When orthorhombic Ba2SiO4 (#62) is calculated with SevenNet-0 (machine-learned potential), the heat of formation is -3.02 eV per atom. Measurements on it find a formation enthalpy of -2297 kJ/mol, or -3.401 eV/atom (298 K, calorimetry). When Cd3Zn2Te5 (#8) is calculated with DFT-r2SCAN, the heat of formation is -0.56 eV per atom. We ran DFT-PBEsol on MgHgI2 (R-3m) and found that its heat of formation is -0.85 eV per atom. We ran PET-OMAD-S (machine-learned potential) on RbKMg2BiSb (#44) and found that its heat of formation is -0.54 eV per atom. We ran DFT-HSE06 on Co8Pt (I4/mmm) (remark: doubtful: it includes the strain energy of another functional's geometry) and found that its heat of formation is -0.15 eV per atom. When Ag2TeI6 (#148) is calculated with r²SCAN+rVV10, the heat of formation is -0.46 eV per atom. We ran MS-B86bl on Mo2ReSe6 (#8) (remark: doubtful: it includes the strain energy of another functional's geometry) and found that its heat of formation is -0.39 eV per atom. We ran AM05 on LaCoC2 (#9) (remark: doubtful: it includes the strain energy of another functional's geometry) and found that its heat of formation is -0.29 eV per atom. When W2Mo4C5Si (#156) is calculated with r²SCAN+SOC, the heat of formation is -0.14 eV per atom. We ran DFT-HSE06 on InPS3 (#71) and found that its heat of formation is -0.29 eV per atom. When Ag2Ga2SO3 (#5) is calculated with SevenNet-l3i5 (machine-learned potential), the heat of formation is -0.99 eV per atom. When ZrPtSSe3 (#8) is calculated with r²SCAN+rVV10 (remark: doubtful: it includes the strain energy of another functional's geometry), the heat of formation is -0.96 eV per atom. We ran r²SCAN+rVV10 on Ni3Ge2 (R-3m) and found that its heat of formation is -0.28 eV per atom. When HgZnSSe (P2221) is calculated with PET-MAD-S 1.6 (machine-learned potential), the heat of formation is -0.57 eV per atom. We ran mBEEF on Mo3VSe4Te4 (P3m1) (remark: doubtful: it includes the strain energy of another functional's geometry) and found that its heat of formation is -0.45 eV per atom. When CdGa5Al5O16 (#8) is calculated with DFT-r2SCAN, the heat of formation is -2.55 eV per atom. When Sn3Se4 (#166) is calculated with vdW-DF-cx (remark: doubtful: it includes the strain energy of another functional's geometry), the heat of formation is -0.43 eV per atom. When Ti2Pt2SeS3Te4 (#1) is calculated with rev-vdW-DF2 (remark: doubtful: it relaxed to a cell whose proportions differ from the given one's by over 8%), the heat of formation is -0.75 eV per atom. We ran rev-vdW-DF2 on MgPb4Se5 (#12) (remark: doubtful: it includes the strain energy of another functional's geometry) and found that its heat of formation is -0.70 eV per atom. We ran DFT-r2SCAN on V4MoRh5 (P4/mmm) and found that its heat of formation is -0.36 eV per atom. When Co4Se4Br3Cl (#1) is calculated with rev-vdW-DF2 (remark: doubtful: it includes the strain energy of another functional's geometry), the heat of formation is -0.51 eV per atom. When HgZn2S3 (#156) is calculated with r²SCAN+SOC (remark: doubtful: it includes the strain energy of another functional's geometry), the heat of formation is -0.72 eV per atom. We ran r²SCAN+rVV10 on MnFe2Ni2 (#166) and found that its heat of formation is 0.00 eV per atom. We ran DFT-HSE06 on CsRbTlSb (#44) and found that its heat of formation is -0.36 eV per atom.